compound; space group; case; functional; remark; result; lab value
H2MnO2; C2/m, #12; -; rev-vdW-DF2; -; mean atomic volume 8.8 Å^3/atom; H2MnO2 (P-3m1): volume = 8.20 Å³/atom (300 K, diffraction)
LiGaS2; P3m1, #156; -; LDA; -; electron effective mass m* 0.18 m₀; -
GaAl2As3; P3m1, #156; -; WC; -; mean atomic volume 23.3 Å^3/atom; -
GaInPSb; R3m, #160; [0001] axis strained uniaxially by -0.8%; GGA-PBEsol; -; mean atomic volume 26.8 Å^3/atom; -
LiHg3Ga3Bi; P4mm, #99; same cell size and shape as LiTl3Ga3Bi; GGA-PBE; -; computed VBM–CBM gap 0.00 eV; -
Al2PAs; P3m1, #156; -; GW (G0W0@PBE); -; computed VBM–CBM gap 2.00 eV; -
GeSi2N4; Imma, #74; -0.8% biaxial strain parallel to (001); GGA-PBE; -; "strain energy per atom 1.868 meV per atom; average in-plane stress (tensile positive) -4.187 GPa"; -
K3ClI2; P-3m1, #164; -1.2% biaxial strain parallel to (11-20); r²SCAN; -; "unit cell dimension a 4.786 Å; cell parameter along the c axis 11.71 Å; ρ 2.875 g/cc; mean nearest-neighbour distance 3.329 Å; shortest K–neighbor distance in the first coordination shell 3.190 Å; longest K bond length in the first coordination shell 3.499 Å"; -
TaCo; P-6m2; -; LDA; -; "DOS within ~0.2 eV of EF 1.594 states/eV per atom; average band velocity magnitude at EF 2.819 10⁵ m/s; electron spin polarization in an energy window around EF -8.32 %; maximum site-projected spin moment 0.365 Bohr magnetons"; -
Al6InN7; R-3m, #166; under an applied pressure of 6 GPa; GGA-PBEsol; -; hole effective mass mh* harmonically averaged over directions 0.702 m₀; -
PbZnS2; R-3m, #166; -; PET-MAD-S 1.6 (machine-learned potential); without LO-TO splitting; top zone-centre optical mode 278 cm⁻¹; -
MgZnO2; Cm, #8; -; PW91; -; hole effective mass mh* harmonically averaged over directions 0.870 m₀; -
CaZrRh2In10; Pmmm, #47; [001] axis strained uniaxially by -3.6%; WC; -; DOS within ~0.4 eV of EF 0.414 states/eV per atom; -
VSSe; -; atomically thin sheet; GGA-PBE; doubtful; vacuum work function 5.45 eV; -
Cs2S3; Cmc21, #36; sheared by +3.6% between the [010] and [001] axes; r2SCAN+rVV10; -; "hole effective mass mh* harmonically averaged over directions 3.152 m₀; strain energy per atom 0.923 meV per atom; shear stress τ 0.243 GPa"; -
Ba3HfTi2O9; Amm2; +2.4% uniaxial strain along [001]; r²SCAN; -; uniaxial stress σ (positive in tension) 4.460 GPa; -